DFT results

r²SCAN gives LaGaAlN3 in Cc a G of 67 GPa and an E of 176 GPa. a fit to the RPA's screening (on r2SCAN's bands) gives Ag2HgGeSe3S in Cm a reciprocal screening length of 1.21 Å⁻¹. PBE0 gives double perovskite barium lutetium tantalate a net spin moment of 0.00 Bohr magnetons per atom. Boltzmann equation in r2SCAN+rVV10 gives MgCdSb4 in F222 (temperature: 300) an average κL at room temperature (BTE, r2SCAN) of 2.37 W m-1 K-1, a smallest eigenvalue of the κL tensor at room temperature (r2SCAN-BTE) of 1.71 W m-1 K-1, a r2SCAN Boltzmann-transport lattice thermal conductivity anisotropy (highest/lowest direction) at room temperature of 1.70, an average relative linewidth ⟨Γ/ω⟩ at room temperature from the r2SCAN phonon Boltzmann equation of 1.53 % and a coherence fraction κC/(κP + κC) at room temperature from r2SCAN BTE calculations of 2.27 %. Measurements on GaP (P63mc) find a band gap of 2.19 eV (nanostructure, film, 10 K, photoluminescence excitation). HSE predicts that hexagonal gallium(III) phosphide has a theoretical energy gap of 2.17 eV. r²SCAN gives L21 Ni2ZnGe a crystal density of 8.99 g cm⁻³, an E_hull (compound itself excluded from the hull) of 49 meV per atom, an E_coh of 3.87 eV/atom and a N(EF) of 0.44 per eV per atom. GGA-PBEsol predicts that the Sc6SiN4 (112) surface in I4/mmm has a work function of 2.98 eV. r²SCAN gives the K3TaNb2B6O18 (010) surface in Pmn2_1 a surface energy per unit area of 0.40 J m-2. strained cells' stresses (r2SCAN+rVV10) gives HgAsP in C222_1 (temperature: 600, bands: hse06, carriers: holes, doping: 19) a longitudinal modulus M passed to AMSET of 55 GPa. r²SCAN gives Zr2TiGeO8 in I-42m (remark: without LO-TO splitting) a highest Γ-point phonon frequency of 766 cm⁻¹. HSE predicts that K3SbS3 in P213 has a theoretical Eg^dir of 3.65 eV and a theoretical SOC-corrected band gap of 3.51 eV. r²SCAN gives the Co4Cr2O9 (0001) surface in P321 a surface energy per unit area of 1.83 J m-2. r²SCAN gives LuNiZnSi2 in I-4m2 a net spin moment of 0.00 Bohr magnetons per atom. r2SCAN+rVV10 predicts that Li4YZnP3 in R3m has a V/N of 15.8 Å³/atom. r²SCAN gives ZrTi4Mo in P-3m1 a net spin moment of 0.00 Bohr magnetons per atom. r2SCAN+rVV10 gives nitrogen(III) fluoride in P-3 a crystal density of 2.21 g cm⁻³ and an E_coh of 2.39 eV/atom. r²SCAN gives TiAl5 in Cmmm a net spin moment of 0.00 Bohr magnetons per atom. HSE gives In4GaP5 in I-4m2 a heat of formation of -0.36 eV/atom. HSE gives caesium tantalate in R-3 (temperature: 300) a HSE06 lattice thermal conductivity κ_lat in the c direction at room temperature from the phonon Boltzmann equation of 0.62 W m-1 K-1. r²SCAN predicts that the Zr6SiB11 (30-34) surface in P-62m has a work function of 3.91 eV. G0W0@HSE06 with spin-orbit coupling gives SbAsTe3 in C2/m (start: HSE06) a theoretical energy gap of 0.46 eV. r2SCANh predicts that orthorhombic SrCuO2 has a net spin moment of 0.00 Bohr magnetons per atom. r²SCAN gives Mn2GeTe4 olivine a maximum magnetic moment on an individual atom of 4.41 Bohr magnetons, a magnetisation μ0M of 0.00 T and a lowest energy among non-FM spin configurations, referenced to FM of -56 meV per magnetic atom. r2SCAN+rVV10 gives the Sn4S5 (231) surface in I4/m a work function of 4.58 eV.